With AM05, we obtain for In3Ga5P8 (space group Cm) a calculated maximum bandgap in the neighbourhood of the Fermi energy of 0.832 eV and a calculated E<sub>LUMO</sub> − E<sub>HOMO</sub> of 0.832 eV.

Calculations on orthorhombic AlBN<sub>2</sub> (space group C222) (+3% in-plane biaxial strain, (110)-oriented (pseudocubic {100})) with HSE06 yield a calculated maximum bandgap in the neighbourhood of the Fermi energy of 3.620 eV and a calculated E<sub>LUMO</sub> − E<sub>HOMO</sub> of 3.620 eV.

Calculations on the Se_{Te}⁰ defect (site 1 of 4) in Cd6SSeTe4 (space group P3m1, trigonal) (supercell size: 36 atoms) with HSE12 yield a calculated maximum bandgap in the neighbourhood of the Fermi energy of 1.324 eV and a calculated E<sub>LUMO</sub> − E<sub>HOMO</sub> of 1.324 eV.

With LDA, we obtain for Mn<sub>i</sub>[0] in trigonal MnTlAsI<sub>6</sub> (space group P312) (27-atom simulation cell) a calculated maximum bandgap in the neighbourhood of the Fermi energy of 0.661 eV and a calculated E<sub>LUMO</sub> − E<sub>HOMO</sub> of 0.661 eV.

With PBEsol, we obtain for In2Al5P3As4 (space group P1) a calculated maximum bandgap in the neighbourhood of the Fermi energy of 1.161 eV and a calculated E<sub>LUMO</sub> − E<sub>HOMO</sub> of 1.161 eV.

With GW (G0W0 from r²SCAN), we obtain for orthorhombic NbTaLi<sub>2</sub>O<sub>6</sub> (space group Pmm2) a calculated maximum bandgap in the neighbourhood of the Fermi energy of 3.622 eV and a calculated E<sub>LUMO</sub> − E<sub>HOMO</sub> of 3.622 eV.

With DD-RSH-CAM, we obtain for Vac<sub>S</sub>[0] (5-fold site) in hexagonal MnLa<sub>4</sub>OS<sub>6</sub> (space group P6<sub>3</sub>mc) (24-atom simulation cell) (remark: not the ground state; doubtful) a calculated maximum bandgap in the neighbourhood of the Fermi energy of 1.944 eV.

With HISS, we obtain for triclinic FeZnPO<sub>5</sub> (space group P-1) (remark: doubtful) a calculated maximum bandgap in the neighbourhood of the Fermi energy of 4.481 eV.

Calculations on a neutral Br-on-La antisite in La2GeBr2 (space group P-3m1) (35-atom cell) with HSE06+D3(BJ) yield a calculated maximum bandgap in the neighbourhood of the Fermi energy of 0.360 eV and a calculated E<sub>LUMO</sub> − E<sub>HOMO</sub> of 0.360 eV.

Calculations on In substituting for Cd (site 1 of 3) in Cd3Zn4SSe6 (space group Cm) (16.7% In) with HSE06 yield a calculated maximum bandgap in the neighbourhood of the Fermi energy of 1.489 eV and a calculated E<sub>LUMO</sub> − E<sub>HOMO</sub> of 0.000 eV.

With HSE06, we obtain for Bi<sub>Te</sub> (next to 2 Ba and 2 La) in orthorhombic La<sub>2</sub>BaTe<sub>4</sub> (space group Cmcm) (substituted fraction x = 1/16) a calculated maximum bandgap in the neighbourhood of the Fermi energy of 0.818 eV, a calculated E<sub>LUMO</sub> − E<sub>HOMO</sub> of 0.818 eV, a net spin magnetic moment per cell of 1 μB and a largest single-site spin moment (m<sub>max</sub>) of 0.468 μB.

With r²SCAN+rVV10, we obtain for S<sub>O</sub> (site 3 of 3) in monoclinic Ti<sub>2</sub>FeKO<sub>6</sub> (space group C2/c) (substituted fraction x = 1/24) (remark: not the ground state) a calculated maximum bandgap in the neighbourhood of the Fermi energy of 1.716 eV and a calculated E<sub>LUMO</sub> − E<sub>HOMO</sub> of 1.716 eV.

Calculations on triclinic Ta<sub>2</sub>Bi<sub>4</sub>O<sub>11</sub> (space group P-1) with BLYP yield a calculated maximum bandgap in the neighbourhood of the Fermi energy of 3.026 eV and a calculated E<sub>LUMO</sub> − E<sub>HOMO</sub> of 3.026 eV.

Calculations on In<sub>Hg</sub> in cubic Zn<sub>3</sub>HgS<sub>4</sub> (space group P-43m) (substituted fraction x = 1/4) with LDA yield a calculated maximum bandgap in the neighbourhood of the Fermi energy of 1.006 eV and a calculated E<sub>LUMO</sub> − E<sub>HOMO</sub> of 0.000 eV.

With HSE06, we obtain for CaTiN2 (space group Pmmn) a calculated maximum bandgap in the neighbourhood of the Fermi energy of 1.850 eV and a calculated E<sub>LUMO</sub> − E<sub>HOMO</sub> of 1.850 eV.

As measured, undoped MgMoO4 (C2/m) has a band gap of 4.97 eV (single crystal, optical absorption edge). Calculations on Ag<sub>Mo</sub> in wolframite-type magnesium molybdate (substituted fraction x = 1/4) with HSE06 yield a calculated maximum bandgap in the neighbourhood of the Fermi energy of 1.127 eV, a calculated E<sub>LUMO</sub> − E<sub>HOMO</sub> of 0.656 eV, a net spin magnetic moment per cell of 1 μB and a largest single-site spin moment (m<sub>max</sub>) of 0.541 μB.

With HSE06+D3(BJ), we obtain for Vac<sub>Te</sub>[0] (site 4 of 6) in monoclinic BiSc<sub>2</sub>SbTe<sub>6</sub> (space group Cm) (30-atom simulation cell) a calculated maximum bandgap in the neighbourhood of the Fermi energy of 1.069 eV and a calculated E<sub>LUMO</sub> − E<sub>HOMO</sub> of 1.069 eV.

Calculations on scheelite calcium wolframate with mBJ yield a calculated maximum bandgap in the neighbourhood of the Fermi energy of 5.312 eV and a calculated E<sub>LUMO</sub> − E<sub>HOMO</sub> of 5.312 eV.

Calculations on tetragonal AlGa<sub>2</sub>In<sub>2</sub>As<sub>5</sub> (space group I-4m2) with TASK yield a calculated maximum bandgap in the neighbourhood of the Fermi energy of 1.348 eV and a calculated E<sub>LUMO</sub> − E<sub>HOMO</sub> of 1.348 eV.

Calculations on Mn<sub>Fe</sub> in orthorhombic FeAgF<sub>4</sub> (space group Cmcm) (substituted fraction x = 1/6) with HSE12s (remark: not the ground state) yield a calculated maximum bandgap in the neighbourhood of the Fermi energy of 4.262 eV, a calculated E<sub>LUMO</sub> − E<sub>HOMO</sub> of 4.262 eV, a net spin magnetic moment per cell of 29 μB and a largest single-site spin moment (m<sub>max</sub>) of 4.344 μB.

With HSE06, we obtain for Te<sub>Sb</sub> in tetragonal SnGa<sub>4</sub>Sb<sub>2</sub>Se (space group I-42m) (substituted fraction x = 1/8) a calculated maximum bandgap in the neighbourhood of the Fermi energy of 0.426 eV and a calculated E<sub>LUMO</sub> − E<sub>HOMO</sub> of 0.000 eV.

In experiments on undoped SiP (Cmc21), the band gap is 1.71 eV. With r²SCAN+rVV10, we obtain for Vac<sub>Si</sub>[0] in trigonal SiP (silicon monophosphide) (space group P-3m1) (36-atom simulation cell) a calculated maximum bandgap in the neighbourhood of the Fermi energy of 0.545 eV and a calculated E<sub>LUMO</sub> − E<sub>HOMO</sub> of 0.000 eV.

Calculations on Vac<sub>Cs</sub>[0] in trigonal Cu<sub>3</sub>CsS<sub>2</sub> (space group P-3m1) (36-atom simulation cell) with LDA yield a calculated maximum bandgap in the neighbourhood of the Fermi energy of 1.791 eV and a calculated E<sub>LUMO</sub> − E<sub>HOMO</sub> of 0.000 eV.

Calculations on monoclinic Al<sub>2</sub>Ga<sub>4</sub>P<sub>3</sub>As<sub>3</sub> (space group Pm) with GW (G0W0 from r²SCAN) yield a calculated maximum bandgap in the neighbourhood of the Fermi energy of 1.855 eV and a calculated E<sub>LUMO</sub> − E<sub>HOMO</sub> of 1.855 eV.